First-principles data

Compound & Symmetry & Case & Method & Remark & Result & observed \\
\hline
CoPt2Cu(100) slab & I4/mmm & d_slab = 7.6 Å & PBEsol & - & electronic DOS in a window of about ±0.2 eV centered on the Fermi energy 1.396 states/eV per atom; degree of spin polarisation around EF -60.78 %; maximum local spin moment 2.012 μ_B & - \\
Au3Ag2In3 & P63/mcm & Ni-on-Ag substitution, 1/8 substitution & HSE12s & - & electronic DOS in a window of about ±0.4 eV centered on the Fermi energy 0.227 states/eV per atom & - \\
CsRbH2Br2Cl2 & C2 & - & PET-OMat-S (machine-learned potential) & - & modulus of rigidity (Hill average) 4.46 GPa; Young's modulus E in the Hill approximation 11.54 GPa; frequency of the highest optical mode at Γ in the computed cell 1315 1/cm; CsRbH2Cl4–CsRbH2Br4 mixing energy (I422 endmembers as reference) -5.243 meV/atom; Poisson's ratio νH in the Hill approximation 0.293; vL (polycrystal) 2.311 km/s & - \\
YBiO3 & R3c & - & HSE06 & - & calculated widest DOS gap near the Fermi level EF 4.428 eV; calculated HOMO-LUMO energy gap ΔEHL 4.428 eV & YBiO3 (defective fluorite-type cubic, Fm-3m): smallest direct gap 3.6 eV (film, spectroscopic ellipsometry and optical transmission) \\
RhPdZnAl(110) slab & P4mm & d_slab = 8.5 Å & BEEF-vdW & doubtful: it includes the strain energy of another functional's geometry & specific surface energy 1.47 J m-2 & - \\
Mn2Co2SiGe(11-20) slab & P-6m2 & d_slab = 7.9 Å & r²SCAN & doubtful & work function φ 4.71 eV & - \\
RbLiPbCl6(11-20) slab & P312 & d_slab = 13.2 Å & HSEsol & - & calculated band gap 1.43 eV & - \\
ZrTa3Al2C2(11-20) slab & P3m1 & d_slab = 4.7 Å & HISS & - & work function φ 3.79 eV & - \\